formula	symmetry	method	B0 [GPa]	expt.
Al₂Be₂O₅	Cm	r²SCAN	126	-
stannite HgCu₂SiTe₄	I4̄2m	r²SCAN+rVV10	57	-
ScHSe	P6̄m2	r²SCAN	99	-
Al₆SiTe₃O₂₀	Cmmm	r²SCAN	234	-
CrVO4-type VPO₄	-	r²SCAN	119	-
Mg₅Bi₄Y₁₅AsSe₁₅	P4/mmm	r²SCAN+rVV10	70	-
Pd₃Ni₃La₆P₁₆S	P4̄3n	r²SCAN	104	-
Pb2TiVO6	P4mm	r²SCAN+U	71	-
Ga₂Te₅	P4/nnc	r²SCAN+rVV10	25	-
PbPo	P63/mmc	r²SCAN+rVV10	41	-
MnMg₃O₄	Pm3̄m	r²SCAN+U	161	-
AsOCl	P2₁2₁2₁	r²SCAN+rVV10	12	-
Sn₃Si₂O₂₅P₆	R3̄	r²SCAN	62	-
In₃Ag₃Mg₈	P4/mmm	GGA-PBEsol	51	-
Sn3GeTe4	R3m	r²SCAN	30	-
ReWTaHf₃B₄	Pm	r²SCAN	251	-
CaV2O6	P312	r²SCAN+U	40	CaV2O6 (C2/m): bulk modulus = 49.1 GPa (powder, high-pressure synchrotron X-ray diffraction)
WSr₃O₆	Pnma	r²SCAN+U	102	-
TaCrO₄	P2/m	r²SCAN+U	166	TaCrO4 (alloy, P42/mnm): bulk modulus = 181 GPa
SnTiO₄	Pbca	r²SCAN	201	-
BiInAuPt	P6̄m2	r²SCAN	99	-
Sn₇InAs₂	P1	r²SCAN+rVV10	35	-
In₉Cu₃Se₁₄	P1	r²SCAN	29	-
Rh₇Os₈Li₆	P3̄m1	GGA-PBEsol	176	-
Tc₇MoZr₄	P3̄m1	GGA-PBEsol	229	-
Pt₄Cu₂SiB₂S₁₀	P222₁	r²SCAN	109	-
SnTi₄Cu₅Na₁₀O₂₀	C2/m	r²SCAN+U	111	-
W₃Gd₂O₁₂	P2₁3	r²SCAN	31	-
W₃Gd₂Ba₆O₁₈	R3̄	r²SCAN	116	-
Ag3Sc2V3O12	Ia-3d	r²SCAN	95	-
ZrN	P6₃/mmc	r²SCAN	258	ZrN (Fm-3m): bulk modulus = 248 GPa
PtSrH₃	C2/c	r²SCAN+rVV10	53	-